Calculated properties

Crystal, Symmetry, System, Method, Remark, Result, experiment
ordered In0.75Al0.25As, #156, -, DFT-PBEsol, -, cell volume per atom 26.8 A^3/atom, -
Cs4BeBi2, #166, -, r2SCAN+SOC, -, cell volume per atom 53.1 A^3/atom, -
In4BiSb3, #215, -, DFT (LDA), -, cell volume per atom 34.5 A^3/atom, -
TiPtGe, #187, -, TPSS, -, enthalpy of formation -0.79 eV/atom, -
AsSeCl, #156, "(0001) biaxial strain, ε = +3%", HSE06+D3, -, strain perpendicular to the (0001) plane -2.021 %, -
La2PbSnO6, #148, -, PBEsol+D3(BJ), -, cell volume per atom 15.7 A^3/atom, -
MgCdSSe, P3m1, -1% biaxial strain in the (0001) plane, DD-PBE0, -, calculated Eg^dir 2.537 eV, -
HfSi2GeO8, #65, -, PET-OMAD-S (machine-learned potential), -, Voigt–Reuss–Hill shear modulus 143.5 GPa; Young's modulus (Voigt–Reuss–Hill average) 362.1 GPa; Poisson's ratio from the Hill-averaged bulk and shear moduli 0.261; longitudinal wave velocity of the polycrystalline aggregate 8.315 km/s; aggregate shear-wave velocity VS 4.727 km/s; Debye temperature (elastic) 741.9 K, -
TiSiC2, #160, -, HISS, -, cell volume per atom 11.5 A^3/atom, -
Na2Li2ZrO4, #12, -, PET-OMat-S (machine-learned potential), -, lowest zone-centre optic mode frequency (negative when imaginary) 141.2 cm^-1; direction-averaged lattice contribution to the thermal conductivity at 300 K 7.367 W/mK; directionally averaged lattice thermal conductivity at 300 K without isotope scattering 7.426 W/mK, -
ordered Sn0.125Ge0.125Si0.75, #111, "(001) biaxial strain, ε = -2.4%", PET-OMAD-S (machine-learned potential), -, cell volume per atom 21.3 A^3/atom, -
CaMgS2, #166, -, DFT-r2SCAN, without LO-TO splitting, highest phonon wavenumber at q = 0 (without LO–TO splitting) 318 cm^-1, -
VTe2, #160, -, r2SCAN+D3(BJ)-ATM, -, cell volume per atom 26.2 A^3/atom, VTe2 (C2/m): volume = 24.47 Å³/atom (diffraction)
Ag2PbSeTe2, #36, -, PET-OMat-S (machine-learned potential), -, Voigt–Reuss–Hill shear modulus 7.27 GPa; Young's modulus (Voigt–Reuss–Hill average) 20.44 GPa; Poisson's ratio from the Hill-averaged bulk and shear moduli 0.405; longitudinal wave velocity of the polycrystalline aggregate 2.709 km/s; aggregate shear-wave velocity VS 1.080 km/s; Debye temperature (elastic) 112.9 K, -
TaRh2Al, #123, -, rSCAN, -, cell volume per atom 14.4 A^3/atom, -
CdZn2S2Se, #156, -, GW (G₀W₀@HSE06), -, calculated Eg^dir 2.724 eV, -
BaHgAsH, #129, -, MGGAC, -, average DOS within approximately ±0.2 eV of the Fermi level 0.058 states/eV per atom, -
LiAgO2, C2/c, -, evGW0@r2SCAN, -, calculated energy gap 2.95 eV, -
SeS2, #5, -, HSE06+D3(BJ), -, calculated Eg^dir 2.800 eV, -
TiSiO4, Pnc2, -, rigid-ion Morse (force field), doubtful: it relaxed to a cell whose proportions differ from the given one's by over 8%, lowest zone-centre optic mode frequency (negative when imaginary) 166.6 cm^-1, -
CaPr2S3, #164, -, TASK, -, magnetization M 0.89 Bohr magnetons per atom, -
CaBi2O6, #162, "(0001) biaxial strain, ε = +1%", BLYP+D3(BJ), doubtful: it relaxed to a cell whose proportions differ from the given one's by over 8%, E_strain 1.734 meV/atom; direction-averaged in-plane stress σip (positive for tension) 1.794 GPa, -
NaAlGeO4, #82, -, SevenNet-l3i5 (machine-learned potential), -, Voigt–Reuss–Hill shear modulus 27.96 GPa; Young's modulus (Voigt–Reuss–Hill average) 70.71 GPa; single-crystal elastic constant C11 90.13 GPa; single-crystal elastic constant C12 25.21 GPa; single-crystal elastic constant C13 39.15 GPa; single-crystal elastic constant C33 64.93 GPa, -
Hf3SSe3Te2, #156, -, DFT (LDA), -, average DOS within approximately ±0.2 eV of the Fermi level 0.249 states/eV per atom, -
TaBiV2O10, #38, -, DFT-r2SCAN, without LO-TO splitting, highest phonon wavenumber at q = 0 (without LO–TO splitting) 977 cm^-1, -
Li3Ga, #225, "(110) biaxial strain, ε = -1.2%", DFT-HSE06, without LO-TO splitting, highest phonon wavenumber at q = 0 (without LO–TO splitting) 400 cm^-1, -
Co3AlNi2, P3m1, -, DFT-PBEsol, -, enthalpy of formation -0.07 eV/atom, -
RuIn3, P42/mnm, +1.6% uniaxial strain along [110], rMS-RPBEl, -, E_strain 2.017 meV/atom; σ_uniaxial (tensile > 0) 1.992 GPa, -
Rh2LiSi2, #127, -, DFT-r2SCAN, -, cell volume per atom 13.4 A^3/atom, -
CuAu2Zn, #119, -, DFT-HSE06, -, calculated energy gap 0.00 eV, -
cotunnite-type PbBr2, -, -, PET-OMAD-S (machine-learned potential), without LO-TO splitting, highest phonon wavenumber at q = 0 (without LO–TO splitting) 141 cm^-1, -
body-centered tetragonal ZnO, -, -, GW (G₀W₀@PBEsol), -, calculated Eg^dir 2.179 eV, ZnO (P63mc): band gap = 3.44 eV